Computed values

the calcium arsenide CaAs2 [P21/m] was studied in PET-OMAD-S (machine-learned potential) (remark: without LO-TO splitting), where its maximum zone-center phonon frequency (no LO-TO splitting) equals 234 cm-1.

the cadmium scandium oxide CdSc2O4 [P-42m] (on the lattice of CdGa2O4) was studied in HSE06 (remark: without LO-TO splitting), where its maximum zone-center phonon frequency (no LO-TO splitting) equals 712 cm-1.

Within r2SCAN, SnGe4Se4Te [R3m] (+0.75% biaxial strain in the (0001) plane) (remark: without LO-TO splitting) is found to have a maximum zone-center phonon frequency (no LO-TO splitting) of 199 cm-1.

MgHg2Sn2Se5 [R3m] was studied in r2SCAN (remark: without LO-TO splitting), where its maximum zone-center phonon frequency (no LO-TO splitting) equals 224 cm-1.

Within r2SCAN, Ir5Ni [P4/mmm] (+2% biaxial strain in the (110) plane, other dimensions held) (remark: without LO-TO splitting) is found to have a maximum zone-center phonon frequency (no LO-TO splitting) of 219 cm-1.

Within vdW-DF-C09, bismuth sulfobromide [P21/m] (remark: without LO-TO splitting) is found to have a maximum zone-center phonon frequency (no LO-TO splitting) of 260 cm-1. Experimentally, BiSBr (Pnma) has a highest zone-centre phonon of 286.7 cm⁻¹ (Raman spectroscopy).

Within LDA+U, infinite-layer NiLaO2 (-2.4% biaxial strain in the (001) plane, other dimensions held) (remark: doubtful; without LO-TO splitting) is found to have a maximum zone-center phonon frequency (no LO-TO splitting) of 652 cm-1.

Ga4P2AsSb [P3m1] was studied in SG4 (remark: without LO-TO splitting), where its maximum zone-center phonon frequency (no LO-TO splitting) equals 359 cm-1.